Simulation summary

* Hf6W6Bi3Sb [R3]: PET-OMAD-S (machine-learned potential) VRH shear modulus G 65.52 GPa, VRH Young's modulus 173.7 GPa, max. Γ phonon freq. (computed cell) 204.2 1/cm, mixing energy relative to Hf3W3Sb2 and Hf3W3Bi2 in the R32 structure -0.791 meV/atom
* In5GaP2As4 [Pm]: MACE-MPA-0 (machine-learned potential) VRH shear modulus G 24.24 GPa, VRH Young's modulus 63.68 GPa, Poisson's ratio (Voigt–Reuss–Hill average) 0.313, calculated Vickers hardness (empirical relation) 3.660 GPa, polycrystalline longitudinal sound velocity 4.208 km/s, speed of sound (shear waves, polycrystal) 2.194 km/s
* Y2Sc4InGaN8 [Fmm2]: PET-OMat-S (machine-learned potential) VRH shear modulus G 95.05 GPa, VRH Young's modulus 237.4 GPa, max. Γ phonon freq. (computed cell) 605.3 1/cm, mixing energy relative to YSc2InN4 and YSc2GaN4 in the Pmm2 structure -2.868 meV/atom, Poisson's ratio (Voigt–Reuss–Hill average) 0.249, polycrystalline longitudinal sound velocity 7.224 km/s
* Zn4S3Te [Amm2]: Stillinger-Weber (force field) VRH shear modulus G 35.08 GPa, VRH Young's modulus 92.96 GPa, Poisson's ratio (Voigt–Reuss–Hill average) 0.325, polycrystalline longitudinal sound velocity 5.462 km/s, speed of sound (shear waves, polycrystal) 2.782 km/s, Debye characteristic temperature from elastic data 330.1 K
* In3GaAl2P6 [P1]: PET-OMAD-S (machine-learned potential) VRH shear modulus G 34.46 GPa, VRH Young's modulus 89.30 GPa, max. Γ phonon freq. (computed cell) 424.1 1/cm, mixing energy relative to Ga2AlP3 and In2AlP3 in the Imm2 structure 5.455 meV/atom
* Mg2TiGeO6 [R3]: SevenNet-0 (machine-learned potential) VRH shear modulus G 75.06 GPa, VRH Young's modulus 195.0 GPa, max. Γ phonon freq. (computed cell) 673.9 1/cm, mixing energy relative to MgGeO3 and MgTiO3 in the R32 structure 5.389 meV/atom
* HfTiNbN3 [Imm2]: PET-OMat-S (machine-learned potential) VRH shear modulus G 124.6 GPa, VRH Young's modulus 323.5 GPa, Poisson's ratio (Voigt–Reuss–Hill average) 0.298, polycrystalline longitudinal sound velocity 6.857 km/s, speed of sound (shear waves, polycrystal) 3.678 km/s, Debye characteristic temperature from elastic data 552.3 K
* β-Y2Si2O7 [C2/m]: PBEsol VRH shear modulus G 59.35 GPa, VRH Young's modulus 156.6 GPa; vs lab value: shear modulus = 65 GPa, Young's modulus = 188 GPa (beta (type C), ceramic, 300 K, nanoindentation)